Measurements on unstrained SiO2 (P3121) find a volume of 12.62 Å³/atom (diffraction).
Task: estimate the GGA-PBEsol result for SiO2 (space group P6322) (+0.8% uniaxial strain along [0001]).
Answer: volume 16 Å^3/atom